Formula; Symmetry; Case; Theory; Remark; Result; observed
orthorhombic Ga12 Mn5(120) slab; Amm2, #38; -; r2SCAN; -; surface energy γ 0.91 J/m²; -
LiVO2(OH)2; C2/c; -; HSE06; -; computed direct band gap 4.64 eV; -
cubic Al1 Ir2 Zn1; Fm-3m, #225; -; r2SCAN; -; ΔHf -0.68 eV/atom; -
monoclinic Ga1 In1 Na4 Pd2 Pt2; P2/m, #10; -; r2SCAN; -; bulk modulus K 46 GPa; -
orthorhombic Cs1 H1 Hf20 Te8; Pmm2, #25; -; r2SCAN+rVV10; -; net magnetic moment μ 0.00 μ_B/atom; -
anti-bixbyite zinc nitride; -; -; HSE06; -; "computed direct band gap 0.88 eV; theoretical density 6.44 g/cm^3"; "density 6.22 g/cm³ (cubic, 298 K); Zn3N2 (cubic anti-bixbyite, Ia-3): band gap 1.15 eV (film, optical transmittance and reflectance)"
orthorhombic Ag2 Al1 La1 S4; I222, #23; -; HSE06; -; computed band-gap energy 1.15 eV; -
trigonal Cu2 In6 Ni1; P-3m1, #164; slab: large; r2SCAN; +0.49 eV on another face; adsorption energy of COOH relative to that of HCOO at the r²SCAN level 0.92 eV; -
hexagonal CoNiP; -; -; r2SCAN; -; "theoretical density 7.81 g/cm^3; energy above the lowest-energy combination of other phases -20 meV atom⁻¹; cohesive energy 4.76 eV/atom; Fermi-level density of states 0.28 per eV per atom"; -
orthorhombic ordered NiSb0.5As0.5(001) slab; Pmmn, #59; -; r2SCAN; on (001), next to Ni and Sb; EFS(H2 dissociation, adjacent fragments, r²SCAN) 0.35 eV; -
hexagonal Al1 In1 Se3; P6_1, #169; -; r2SCAN+rVV10; -; atomic volume 26.6 Å^3/atom; -
tetragonal ordered Ta0.5Nb0.5Al; I4/mmm, #139; -; r2SCAN; -; atomic volume 16.6 Å^3/atom; -